Calculated properties

Crystal & Symmetry & Functional & Result & measured \\
\hline
rhombohedral magnesium zirconium nitride MgZrN$_{2}$ & R$\bar{3}$m, rhombohedral & DFT-HSE06 & calculated minimum direct band gap 3.21 eV; calculated band gap with SOC 2.06 eV; volumetric mass density 5.24 g/cm³; E$_{hull}$ (compound itself excluded from the hull) 10 meV/atom & - \\
tetragonal barium zirconium oxide Ba$_{3}$Zr$_{2}$O$_{7}$ & I4/mmm, tetragonal & DFT-HSE06 & calculated minimum direct band gap 4.85 eV; calculated band gap with SOC 4.68 eV & - \\
monoclinic CsTlSiS$_{3}$ & C2/m, monoclinic & DFT-HSE06 & calculated minimum direct band gap 3.68 eV & - \\
monoclinic GeP & C2/m, monoclinic & r2SCAN+D4 & calculated minimum direct band gap 1.06 eV & band gap = 0.9 eV \\